Simulation summary

crystal	space group	system	measured	theory	result
RbMnFeS$_3$	C222$_1$	compare: mixture	-	LDA	V$_{LDA}$ 19.77 Å^3/atom; formation energy in the local density approximation -0.821 eV/atom; largest magnetic moment on any atom from DFT-LDA 1.04 μ_B
NbMnBe	Pnma	-	-	r²SCAN	magnetic moment 0.00 μ_B/atom
K2PdRhF6	I4/m	-	-	r²SCAN	density 4.41 g/cm³; decomposition energy (negative if stable) 78 meV atom⁻¹; E$_{coh}$ per atom 3.79 eV/atom
NiZrCl$_6$	Pnn2	-	-	r²SCAN+U	bulk modulus B$_0$ 29 GPa
Cs2Pt3S4	Fmmm	-	-	HSE	magnetic moment 0.00 μ_B/atom
manganese hexafluorozirconate	Imma	-	-	r²SCAN	max. atomic moment 4.10 μ_B; J$_s$ 0.00 T; magnetic energy difference ΔE = E$_{other}$ − E$_{FM}$ (lowest-energy other order) -19 meV per magnetic atom
K$_2$Mn$_2$CrS$_4$	Ibam	transition: Néel	-	PBE force theorem, Monte Carlo	force-theorem Neel temperature 401 K
ThIn$_3$	Pm$\bar{3}$m	-	volume = 30.51 Å³/atom (diffraction)	r²SCAN	V/N 26.4 Å^3/atom
BaCuF$_4$	R$\bar{3}$	-	-	GGA-PBE	density 4.59 g/cm³; decomposition energy (negative if stable) 51 meV atom⁻¹; E$_{coh}$ per atom 4.35 eV/atom
Na$_2$NiSe$_2$	C2/m	-	-	r²SCAN+rVV10	E$_f$ -0.84 eV/atom
Fe$_6$O(PO$_4$)$_4$(OH)$_2$·H$_2$O	C2	-	-	r²SCAN+U	calculated direct gap E$_g$^dir 0.97 eV
Li$_3$CuS$_4$	I$\bar{4}$2m	-	-	r²SCANh	magnetic moment 0.00 μ_B/atom
AgRuF$_7$	Imma	-	-	GGA-PBE	magnetic moment 0.00 μ_B/atom
Li2SO4	I-42m	-	Li2SO4 (β, P21/c): formation enthalpy = -343.1 kcal/mol, or -2.125 eV/atom	r²SCANh	E$_f$ -1.97 eV/atom
Cs$_2$RbYF$_6$	C2/c	-	-	r²SCAN	E$_f$ -3.55 eV/atom
Ba$_5$GeO$_3$	Cmcm	-	-	r²SCAN	elastic shear modulus 20 GPa; modulus of elasticity 52 GPa